Within HSE06, CsHPtF6 (space group C2) is found to have a calculated widest gap near the Fermi level of 4.598 eV and a calculated gap between filled and empty levels of 4.598 eV.
Cl on the Te site (Cl(Te)) (site 5 of 5) in Zn7Se2Te5 (space group Cm) (1/15 substitution) was studied in r²SCAN+D4, where its calculated widest gap near the Fermi level equals 1.018 eV and its calculated gap between filled and empty levels equals 0.000 eV.
Au substituting for Be in NaBeP (space group P-6m2) (1 in 12) was studied in HSE06, where its calculated widest gap near the Fermi level equals 1.135 eV and its calculated gap between filled and empty levels equals 0.000 eV.
Within HSE06, Sb substituting for In in AgInTe2 (space group I-42d) (1 in 10) (remark: doubtful) is found to have a calculated widest gap near the Fermi level of 0.898 eV and a calculated gap between filled and empty levels of 0.898 eV. Experiment gives undoped AgInTe2 (chalcopyrite, I-42d) a band gap of 0.96 eV.
Within HISS, Sr on the Y site (Sr(Y)) (site 2 of 2) in YPS (space group Pnma) (1/16 substitution) is found to have a calculated widest gap near the Fermi level of 0.638 eV and a calculated gap between filled and empty levels of 0.000 eV.
ScInAlN3 (space group P2/m) was studied in LDA, where its calculated widest gap near the Fermi level equals 1.150 eV and its calculated gap between filled and empty levels equals 1.150 eV.
O on the F site (O(F)) (next to 1 As) in CuAsF5 (space group C2/c) (1/20 substitution) was studied in r²SCANh (remark: not the ground state), where its calculated widest gap near the Fermi level equals 2.043 eV, its calculated gap between filled and empty levels equals 1.624 eV, its net spin moment of the cell equals 5 μB and its largest spin moment on one atom equals 1.102 μB.
Li on the Pb site (Li(Pb)) in PbBiO2F (space group P21/m) (1/6 substitution) was studied in HSE06, where its calculated widest gap near the Fermi level equals 3.231 eV and its calculated gap between filled and empty levels equals 0.000 eV.
Within r2SCAN, vanadium on the Si site in davemaoite (CaSiO3) (space group Pm-3m) (1/8 substitution) (remark: doubtful: the run may have ended in a false, metastable or unconverged electronic or spin state) is found to have a calculated widest gap near the Fermi level of 1.590 eV and a calculated gap between filled and empty levels of 0.000 eV.
In4Al3P2As5 (space group P1) was studied in BLYP, where its calculated widest gap near the Fermi level equals 0.665 eV and its calculated gap between filled and empty levels equals 0.665 eV.
Ce on the La site (Ce(La)) (site 2 of 2) in CaLa2ZrO6 (space group R3) (1/6 substitution) was studied in PBE0-1/3 (remark: doubtful), where its calculated widest gap near the Fermi level equals 5.446 eV.
Within HSE06, Fe substituting for Al in delafossite CuAlO2 (space group R-3m) (1 in 16) (remark: doubtful: the run may have ended in a false, metastable or unconverged electronic or spin state) is found to have a calculated widest gap near the Fermi level of 2.460 eV, a calculated gap between filled and empty levels of 2.460 eV, a net spin moment of the cell of 1 μB and a largest spin moment on one atom of 1.060 μB.
Within r2SCAN, Pb substituting for Ga in spinel ZnGa2O4 (space group Fd-3m) (1 in 8) is found to have a calculated widest gap near the Fermi level of 1.801 eV and a calculated gap between filled and empty levels of 0.000 eV.
Ba3La4O9 (space group R3) was studied in HISS, where its calculated widest gap near the Fermi level equals 5.059 eV and its calculated gap between filled and empty levels equals 5.059 eV.
Ni on the Nb site (Ni(Nb)) in zeta-Nb2O5 (1/8 substitution) was studied in r²SCANh, where its calculated widest gap near the Fermi level equals 1.846 eV, its calculated gap between filled and empty levels equals 1.846 eV, its net spin moment of the cell equals 1 μB and its largest spin moment on one atom equals 0.848 μB. Experiment gives undoped Nb2O5 (orthorhombic T-phase, Pbam) a band gap of 3.42 eV (powder, UV-vis spectroscopy).
Within HSE06+D3(BJ), Ga4TeS3 (space group P3m1) is found to have a calculated widest gap near the Fermi level of 1.031 eV and a calculated gap between filled and empty levels of 1.031 eV.
Within LDA, neutral interstitial Al (Al(i)) in Ga3Al3PAs5 (space group Pm) (24 atoms per supercell) is found to have a calculated widest gap near the Fermi level of 0.412 eV and a calculated gap between filled and empty levels of 0.000 eV.
A neutral Ca-site vacancy (V(Ca)) in CaLaCuTe3 (space group Cmcm) (36 atoms per supercell) was studied in HSE06, where its calculated widest gap near the Fermi level equals 1.316 eV and its calculated gap between filled and empty levels equals 0.000 eV.
Within evGW0@r²SCAN, Ba6Ni5O15 (space group R32) is found to have a calculated widest gap near the Fermi level of 2.554 eV and a calculated gap between filled and empty levels of 2.554 eV.
Within HSE06, ordered PbSe0.5Te0.5 (space group Pmn21) is found to have a calculated widest gap near the Fermi level of 0.982 eV and a calculated gap between filled and empty levels of 0.982 eV. In the lab, PbSe0.5Te0.5 (alloy, Fm-3m) shows a band gap of 0.3 eV (300 K, optical gap).
Within HSE06, Si on the Ge site (Si(Ge)) in double perovskite MgLa2GeO6 (1/4 substitution) is found to have a calculated widest gap near the Fermi level of 5.979 eV and a calculated gap between filled and empty levels of 5.979 eV.
Sb substituting for Al in double perovskite Sr2AlTaO6 (space group Fm-3m) (1 in 4) was studied in r2SCAN, where its calculated widest gap near the Fermi level equals 2.053 eV and its calculated gap between filled and empty levels equals 2.053 eV.
Sn on the Bi site (Sn(Bi)) in YTl2BiS4 (space group P2/m) (1/4 substitution) was studied in HSE06 (remark: doubtful), where its calculated widest gap near the Fermi level equals 0.446 eV.
Ga7PAs5Sb (space group P1) was studied in PBEsol, where its calculated widest gap near the Fermi level equals 0.314 eV and its calculated gap between filled and empty levels equals 0.314 eV.